Simulation summary

[DFT-HSE06] IrRhNi4Al6 (space group I4mm): volume = 12.3 Å³/atom
[r²SCAN+D3(BJ)-ATM] trigonal ZnS (space group P3m1, no. 156): volume = 19.4 Å³/atom; vs experiment: ZnS (P63mc): volume = 19.81 Å³/atom (diffraction)
[DFT-r2SCAN] orthorhombic Mn2LaSiN (space group Cmcm, no. 63): volume = 16.0 Å³/atom
[PET-OMat-S (machine-learned potential)] orthorhombic Zn4MgS3Se2 (space group Imm2, no. 44): volume = 22.1 Å³/atom
[rigid-ion Morse (force field)] tetragonal Ti3Sr2BaO9 (space group P4/mmm, no. 123): volume = 12.3 Å³/atom
[DFT (LDA)] rhombohedral NiIrSi4 (space group R-3m, no. 166), ε_[0001] = +0.8%, uniaxial: volume = 14.0 Å³/atom
[r²SCAN+D3(BJ)] rhombohedral As2S2Se (space group R3m, no. 160): volume = 21.0 Å³/atom
[DFT-PBEsol] tetragonal AuCs5O2Te (space group P4/mmm, no. 123), ε_[001] = +0.75%, uniaxial: volume = 37.8 Å³/atom
[DFT-PBEsol] orthorhombic BiLuLa3Sb3 (space group Amm2, no. 38), under biaxial strain of +1.5% in the (001) plane: volume = 32.9 Å³/atom
[DFT-r2SCAN] trigonal NiPt2Si2 (space group P3m1, no. 156): volume = 15.5 Å³/atom
[DFT-r2SCAN] orthorhombic ordered Hf0.5Zr0.5O2 (space group Cmmm, no. 65): volume = 12.6 Å³/atom
[DFT-r2SCAN] rhombohedral Ga2InSc2N5 (space group R3m, no. 160), at 6 GPa: volume = 10.6 Å³/atom
[PET-OMat-S (machine-learned potential)] Zr3TiSe8 (space group Cmmm), -1.5% uniaxial strain along [010]: volume = 25.8 Å³/atom
[DFT-PBEsol] MoCo2Ti (space group I4/mmm), at 5 GPa: volume = 12.2 Å³/atom
[DFT-PBEsol] HfMoSn2S8 (space group C2/m): volume = 22.3 Å³/atom
[DFT-PBEsol] Ni2Cu3Pt3Al2 (space group Pm): volume = 13.0 Å³/atom
[SevenNet-0 (machine-learned potential)] TiAgPtAl (space group I-4m2): volume = 15.9 Å³/atom
[GAM] Fe5CoNi (space group Cm), -1.5% biaxial strain in the (100) plane: volume = 11.8 Å³/atom
[DFT-r2SCAN] SnPtS2Te2 (space group Imm2), +1% uniaxial strain along [010]: volume = 26.8 Å³/atom
[r²SCAN+D3(BJ)] C2F6Hg2O6Se2 (space group P-1), at 1.5 GPa: volume = 14.2 Å³/atom
[DFT-PBEsol] rhombohedral Sr3Sb2O8 (space group R-3m, no. 166), under biaxial strain of -2% in the (0001) plane: volume = 15.3 Å³/atom
[DFT-PBEsol] tetragonal NbTaBa2O6 (space group P4/mmm, no. 123): volume = 13.5 Å³/atom
[DFT-r2SCAN] monoclinic CdAuKS2 (space group P2/c, no. 13), ε_[100] = +0.5%, uniaxial: volume = 26.2 Å³/atom
[PET-OMat-S (machine-learned potential)] Pt3Cu3Al2 (space group Pmmm): volume = 13.8 Å³/atom
[MACE-MPA-0 (machine-learned potential)] cubic AlCuAgMn (space group F-43m, no. 216), under biaxial strain of -1% in the (001) plane: volume = 14.8 Å³/atom
[r²SCAN+D3(BJ)] monoclinic ordered WSe0.5Te1.5 (space group Pm, no. 6), under biaxial strain of +0.75% in the (001) plane: volume = 25.5 Å³/atom
[DFT-PBEsol] tetragonal Ag5Hf (space group P4/mmm, no. 123): volume = 17.3 Å³/atom
[PET-OMat-S (machine-learned potential)] hexagonal NiSrO3 (space group P63/mmc, no. 194): volume = 12.2 Å³/atom
[PET-OMat-S (machine-learned potential)] monoclinic InV2O6 (space group C2/m, no. 12), under biaxial strain of +0.75% in the (001) plane: volume = 12.1 Å³/atom
[DFT (LDA)] trigonal Zn3Cd3S2Se4 (space group P3m1, no. 156): volume = 23.1 Å³/atom
[PET-OMat-S (machine-learned potential)] orthorhombic AlInZnZr (space group Pmmm, no. 47): volume = 18.8 Å³/atom
[PET-OMat-S (machine-learned potential)] VCo4Ga3 (space group P4/mmm): volume = 12.0 Å³/atom